formula & symmetry & case & theory & remark & result & measured \\
\hline
trigonal AlB$_2$P$_3$ & P3m1 & - & PBE+D3(BJ) & - & N(E) within ~0.4 eV of E$_F$ 0.303 states/eV per atom & - \\
RuCoSi4 & R-3m & at 8 GPa & vdW-DF-cx & - & N(E) within ~0.4 eV of E$_F$ 0.373 states/eV per atom & - \\
orthorhombic Mo$_3$NbS$_8$ & Pmm2 & under +4.5% shear between [100] and [001] & LDA & - & N(E) within ~0.4 eV of E$_F$ 0.239 states/eV per atom; E$_{strain}$ 9.188 meV atom⁻¹; shear stress component 3.772 GPa & - \\
trigonal Sn$_3$Cu$_2$AuNi$_6$ & P$\bar{3}$m1 & - & PBE & - & N(E) within ~0.4 eV of E$_F$ 0.536 states/eV per atom & - \\
trigonal In$_3$Ag$_6$Au$_5$ & P3m1 & - & r2SCAN & - & N(E) within ~0.4 eV of E$_F$ 0.253 states/eV per atom & - \\
Sr2HfRuO6 & P4/mbm & -1% biaxial strain in the (001) plane & r2SCAN & - & N(E) within ~0.4 eV of E$_F$ 0.351 states/eV per atom; E$_{strain}$ 3.001 meV atom⁻¹; direction-averaged in-plane stress σ$_{ip}$ (positive for tension) -3.727 GPa & - \\
monoclinic TiNb$_2$HfO$_8$ & Pm & +2.4% uniaxial deformation along [100] & TPSS & - & N(E) within ~0.4 eV of E$_F$ 0.438 states/eV per atom & - \\
monoclinic AlAuFe$_3$B$_7$ & Pm & - & PBE & - & N(E) within ~0.4 eV of E$_F$ 0.362 states/eV per atom; largest on-site spin moment 0.000 Bohr magnetons & - \\
hexagonal VNbN$_2$ & P$\bar{6}$ & - & LDA & - & N(E) within ~0.4 eV of E$_F$ 0.184 states/eV per atom & - \\
tetragonal FePt$_3$ & P4/mmm & -0.8% uniaxial deformation along [100] & LDA & - & N(E) within ~0.4 eV of E$_F$ 1.030 states/eV per atom; largest on-site spin moment 3.038 Bohr magnetons; E$_{strain}$ 0.705 meV atom⁻¹; tension-positive uniaxial stress -1.862 GPa & unstrained FePt3 (Pm-3m): ordered moment 3.3 μB (for Fe, neutron diffraction) \\
orthorhombic Nb$_3$TiO$_8$ & Immm & pressurized to 4 GPa & r2SCAN & - & N(E) within ~0.4 eV of E$_F$ 0.339 states/eV per atom & - \\
PbSi5Ge4C2 & Cm & - & PBEsol & - & N(E) within ~0.4 eV of E$_F$ 0.130 states/eV per atom & - \\
monoclinic Mo$_5$NbN$_6$ & C2/m & -3% uniaxial deformation along [001] & PBEsol & - & N(E) within ~0.4 eV of E$_F$ 0.432 states/eV per atom; E$_{strain}$ 20.33 meV atom⁻¹; tension-positive uniaxial stress -21.95 GPa & - \\
tetragonal Ta$_3$CaPb$_2$O$_9$ & P4/mmm & - & LAK & - & N(E) within ~0.4 eV of E$_F$ 0.362 states/eV per atom & - \\
monoclinic Ir$_3$WO$_8$ & C2/m & +1.5% biaxial strain parallel to (100), zero out-of-plane strain & PBEsol & - & N(E) within ~0.4 eV of E$_F$ 0.428 states/eV per atom & - \\
cubic AlFe$_3$H & Pm$\bar{3}$m & spin-restricted & SCAN & - & N(E) within ~0.4 eV of E$_F$ 1.662 states/eV per atom & - \\
tetragonal Pt$_3$Co$_4$Fe$_7$ & P4/mmm & - & WC & - & N(E) within ~0.4 eV of E$_F$ 0.812 states/eV per atom; degree of spin polarisation around E$_F$ -53.26 %; largest on-site spin moment 3.001 Bohr magnetons & - \\
WMo & I41/amd & - & WC & - & N(E) within ~0.4 eV of E$_F$ 0.577 states/eV per atom & - \\
trigonal InTaScC & P3m1 & P3m1 ordering, 17% unlike pairs & PBE & - & N(E) within ~0.4 eV of E$_F$ 0.369 states/eV per atom; total energy with respect to the P$\bar{6}$m2 configuration with 33% unlike-atom pairs 36.76 meV atom⁻¹ & - \\
HfTiNbN3 & Cmmm & - & r2SCAN & - & N(E) within ~0.4 eV of E$_F$ 0.430 states/eV per atom & - \\
monoclinic Ti$_3$Hf$_5$N$_8$ & C2/m & - & AM05 & - & N(E) within ~0.4 eV of E$_F$ 0.354 states/eV per atom & - \\
hexagonal TaNbN$_2$ & P$\bar{6}$m2 & P$\bar{6}$m2 ordering, 25% unlike pairs & PBEsol & - & N(E) within ~0.4 eV of E$_F$ 0.119 states/eV per atom & - \\
cubic Ti$_4$CuLiS$_8$ & F$\bar{4}$3m & +1% uniaxial deformation along [111] & PBE & doubtful & N(E) within ~0.4 eV of E$_F$ 0.493 states/eV per atom & - \\
orthorhombic VWNb$_2$O$_8$ & Cmm2 & - & r2SCAN & not the ground state & N(E) within ~0.4 eV of E$_F$ 0.244 states/eV per atom; degree of spin polarisation around E$_F$ 28.34 %; largest on-site spin moment 1.580 Bohr magnetons & - \\